Comparing methods with experiment: volume

### C10H8N2O2 (C2/c)
| source | value | notes |
|---|---|---|
| r2SCAN+rVV10 | 8.78 Å³/atom | calculated |
| expt. | 9.30 Å³/atom | 294 K, diffraction |

### C13H9MnNO5 (Imma)
| source | value | notes |
|---|---|---|
| r2SCAN+rVV10 | 11.15 Å³/atom | calculated |
| expt. | 11.56 Å³/atom | 173 K, diffraction |

### Ba6Al4(B6O13)(B6O14)(BO3)2 (P-1)
| source | value | notes |
|---|---|---|
| PBEsol | 12.44 Å³/atom | calculated |
| PBE0 | 12.62 Å³/atom | calculated |
| HSE06 | 12.63 Å³/atom | calculated |
| PBE | 12.95 Å³/atom | calculated |
| LDA | 11.96 Å³/atom | calculated |
| PBE+D3 | 12.61 Å³/atom | calculated |
| HSEsol | 12.27 Å³/atom | calculated |
| r2SCAN0 | 12.4 Å³/atom | calculated |
| expt. | 12.44 Å³/atom | 290 K, diffraction |

### GdCu3Fe4O12 (Im-3)
| source | value | notes |
|---|---|---|
| r2SCAN+U | 10.05 Å³/atom | calculated |
| expt. | 9.85 Å³/atom | 300 K, diffraction |
| expt. | 10.01 Å³/atom | 100 K, diffraction |

### Cs2SeO4 (Pnma)
| source | value | notes |
|---|---|---|
| r2SCAN | 21.85 Å³/atom | calculated |
| HSE06 | 22.57 Å³/atom | calculated |
| expt. | 21.58 Å³/atom | diffraction |
| expt. | 21.71 Å³/atom | diffraction |

### Li3CeBi2 (P-3m1)
| source | value | notes |
|---|---|---|
| r2SCAN+rVV10 | 23.84 Å³/atom | calculated |
| LDA | 22.04 Å³/atom | calculated |
| r2SCAN | 24.2 Å³/atom | calculated |
| HISS | 23.98 Å³/atom | calculated |
| PET-OMat-S (machine-learned potential) | 24.2 Å³/atom | calculated |
| MACE-MPA-0 (machine-learned potential) | 23.86 Å³/atom | calculated |
| HSE06 | 23.85 Å³/atom | calculated |
| PBEsol | 23.02 Å³/atom | calculated |
| expt. | 23.63 Å³/atom | 200 K, diffraction |

### C6H6N2O4S (Cc)
| source | value | notes |
|---|---|---|
| rVV10 | 10.06 Å³/atom | calculated |
| r2SCAN+D4 | 10.04 Å³/atom | calculated |
| PET-MAD-S 1.6+D3(BJ) (machine-learned potential) | 9.953 Å³/atom | calculated |
| r2SCAN+D3(BJ) | 9.972 Å³/atom | calculated |
| SevenNet-0+D3(BJ) (machine-learned potential) | 10.33 Å³/atom | calculated |
| HSE06+D3 | 10.14 Å³/atom | calculated |
| expt. | 10.65 Å³/atom | 291 K, diffraction |

### Sc5Pd4Si6 (Immm)
| source | value | notes |
|---|---|---|
| r2SCAN+rVV10 | 16.47 Å³/atom | calculated |
| r2SCAN | 16.6 Å³/atom | calculated |
| PBE | 16.79 Å³/atom | calculated |
| expt. | 16.50 Å³/atom | 293 K, diffraction |

### CsSb2O4(PO4) (C2/m)
| source | value | notes |
|---|---|---|
| r2SCAN+rVV10 | 16.07 Å³/atom | calculated |
| r2SCAN | 16.26 Å³/atom | calculated |
| expt. | 15.97 Å³/atom | diffraction |

### C12H10Br2O6 (P21/c)
| source | value | notes |
|---|---|---|
| r2SCAN+rVV10 | 11.28 Å³/atom | calculated |
| expt. | 11.84 Å³/atom | 150 K, diffraction |

### P2NHF4 (P21/c)
| source | value | notes |
|---|---|---|
| r2SCAN+rVV10 | 13.73 Å³/atom | calculated |
| expt. | 15.32 Å³/atom | diffraction |

### dibasic lead sulfate (Pb3O2(SO4)) (P21/m)
| source | value | notes |
|---|---|---|
| r2SCAN+rVV10 | 16.03 Å³/atom | calculated |
| r2SCAN | 16.59 Å³/atom | calculated |
| LDA | 15.33 Å³/atom | calculated |
| rev-vdW-DF2 | 16.53 Å³/atom | calculated |
| expt. | 16.23 Å³/atom | diffraction |